Calculated properties

BiLa4O4Sb [Cmmm] by PBEsol → density of states within about 0.4 eV of the Fermi level 0.173 states/eV per atom, shear modulus (Hill average) 33.44 GPa, Young's modulus (Hill average) 85.99 GPa, highest zone-centre vibration of the computed cell 524.6 cm⁻¹, energy of mixing from La2BiO2 and La2SbO2 in the I4/mmm structure 0.630 meV/atom, Poisson's ratio (Hill average) 0.286
CrRh2Sn [I4/mmm], -2% uniaxial strain along [110] by r²SCAN → density of states within about 0.4 eV of the Fermi level 0.476 states/eV per atom, highest zone-centre vibration of the computed cell 257.4 cm⁻¹, largest spin moment on one atom 3.174 μB, energy relative to the unstrained cell 4.404 meV/atom, uniaxial stress, positive in tension -5.112 GPa
pyrochlore Lu2O7V2, under an applied pressure of 12 GPa by r2SCAN+SOC → density of states within about 0.4 eV of the Fermi level 0.226 states/eV per atom, largest spin moment on one atom 0.999 μB, largest orbital moment on one atom, in size 0.018 μB [lab value: Lu2O7V2 (Fd-3m) at ambient pressure: ordered moment = 0.97 μB (powder, for V, 5 K, SQUID saturation moment per V)]
Hf8TeSeS2 [Imm2] by PBEsol → density of states within about 0.4 eV of the Fermi level 0.444 states/eV per atom, shear modulus (Hill average) 75.82 GPa, Young's modulus (Hill average) 190.2 GPa, highest zone-centre vibration of the computed cell 321.6 cm⁻¹, energy of mixing from Hf4SeS and Hf4TeS in the P-6m2 structure 13.16 meV/atom, Poisson's ratio (Hill average) 0.254
HfPd2Au [Fmmm] by AM05 → density of states within about 0.4 eV of the Fermi level 0.303 states/eV per atom
InY2Zn [I4/mmm] by PBEsol → density of states within about 0.4 eV of the Fermi level 0.691 states/eV per atom
SbAsP2 [Cm] by rVV10 → density of states within about 0.4 eV of the Fermi level 0.171 states/eV per atom, highest zone-centre vibration of the computed cell 363.9 cm⁻¹, energy of mixing from AsP and SbP in the P-3m1 structure 7.806 meV/atom
L12 Pd3Pt by PBEsol → density of states within about 0.4 eV of the Fermi level 1.618 states/eV per atom
Heusler AlHfPd2 [Fm-3m] by M06-SX → density of states within about 0.4 eV of the Fermi level 0.388 states/eV per atom
LiNi2 [P-3m1] by r2SCAN+rVV10 → density of states within about 0.4 eV of the Fermi level 0.929 states/eV per atom, spin polarisation near the Fermi level -69.07 %, largest spin moment on one atom 0.653 μB
tungsten dioxide (WO2) [I4/mmm] by HSE06 → density of states within about 0.4 eV of the Fermi level 0.769 states/eV per atom
Al3Bi2O6Sb [C2/m] by TM → density of states within about 0.4 eV of the Fermi level 0.147 states/eV per atom, energy of mixing from AlBiO2 and AlSbO2 in the C2/m structure -0.380 meV/atom
CNb3O2 [Amm2] by optPBE-vdW → density of states within about 0.4 eV of the Fermi level 0.432 states/eV per atom
Al3N2P [P3m1] by LDA → density of states within about 0.4 eV of the Fermi level 0.056 states/eV per atom
Hf3ZrMo6Cr2 [R3m] by PBEsol → density of states within about 0.4 eV of the Fermi level 0.649 states/eV per atom
Al9NiTi2 [P-1] by r²SCAN → density of states within about 0.4 eV of the Fermi level 0.441 states/eV per atom, shear modulus (Hill average) 53.77 GPa, Young's modulus (Hill average) 138.4 GPa, highest zone-centre vibration of the computed cell 424.8 cm⁻¹, Poisson's ratio (Hill average) 0.287, longitudinal speed of sound in a polycrystal 7.074 km/s